{"compound": "BaSbO3", "space_group": "C2/m", "method": "MACE-MPA-0 (machine-learned potential)", "volume [Å³/atom]": 16.0}
{"compound": "Mo6VNb5Si4", "space_group": "C2", "method": "r2SCAN meta-GGA", "volume [Å³/atom]": 15.2}
{"compound": "FeTaZr2", "space_group": "P4mm", "method": "DFT (PBEsol)", "volume [Å³/atom]": 17.8}
{"compound": "NiCo3", "space_group": "P6_3/mmc", "method": "MEAM (force field)", "volume [Å³/atom]": 11.0}
{"compound": "Sc5SbP3Se", "space_group": "Cm", "method": "DFT (PBEsol)", "volume [Å³/atom]": 19.7}
{"compound": "InCu2", "space_group": "Cmcm", "method": "r2SCAN+D4", "volume [Å³/atom]": 14.7}
{"compound": "Ga2Al3N5", "space_group": "I4/mmm", "method": "PET-OMat-S (machine-learned potential)", "volume [Å³/atom]": 8.9}
{"compound": "AuAgCs2Cl2Br4", "space_group": "I4/mmm", "method": "DFT (PBEsol)", "volume [Å³/atom]": 31.4}
{"compound": "SnSiO3", "space_group": "Cmcm", "method": "MACE-MPA-0+D3(BJ) (machine-learned potential)", "volume [Å³/atom]": 12.2}
{"compound": "LaWN2", "space_group": "C2/m", "method": "r2SCAN meta-GGA", "volume [Å³/atom]": 14.4}
{"compound": "Li4MgCdCo2N4", "space_group": "Pm", "method": "DFT (PBEsol)", "remark": "not the ground state; doubtful: it relaxed to a cell whose proportions differ from the given one's by over 8%", "volume [Å³/atom]": 9.9}
{"compound": "Ga5N3Se2S", "space_group": "Pmm2", "method": "DFT (PBEsol)", "volume [Å³/atom]": 15.6}
{"compound": "InSe", "space_group": "Cmcm", "method": "HSE06+D3", "volume [Å³/atom]": 30.3}
{"compound": "ZnMg4STe4", "space_group": "P1", "method": "r2SCAN+rVV10", "volume [Å³/atom]": 29.9}
{"compound": "PbSn4Te5", "space_group": "I4/m", "method": "PET-OMat-S (machine-learned potential)", "volume [Å³/atom]": 33.4}
{"compound": "Ba3SrTa2O9", "space_group": "P-3m1", "method": "MACE-MPA-0 (machine-learned potential)", "volume [Å³/atom]": 16.1, "observed": "Ba3SrTa2O9 (P63/mmc): volume = 16.34 Å³/atom (diffraction)"}
{"compound": "La4Br5Cl", "space_group": "C2/m", "method": "r2SCAN meta-GGA", "volume [Å³/atom]": 31.8}
{"compound": "RuFe2CrTa2", "space_group": "C2/m", "method": "SevenNet-l3i5 (machine-learned potential)", "volume [Å³/atom]": 13.8}
{"compound": "RuMoTi2Sr4O12", "space_group": "I4/mmm", "method": "HSE06 hybrid DFT", "volume [Å³/atom]": 12.0}
{"compound": "ZnCdSe2", "space_group": "Pmn2_1", "method": "PET-OMAD-S (machine-learned potential)", "volume [Å³/atom]": 25.1}
{"compound": "GaZn2V", "space_group": "P4/mmm", "method": "DFT-LDA", "volume [Å³/atom]": 13.0}
{"compound": "SnGaAg2Ba", "space_group": "P4/nmm", "method": "DFT (PBEsol)", "volume [Å³/atom]": 24.2}
{"compound": "AlWMoTa", "space_group": "I4/mmm", "method": "MACE-MPA-0 (machine-learned potential)", "volume [Å³/atom]": 16.2}
{"compound": "Co2Si3Ge", "space_group": "Pn-3m", "method": "r2SCAN meta-GGA", "volume [Å³/atom]": 13.0}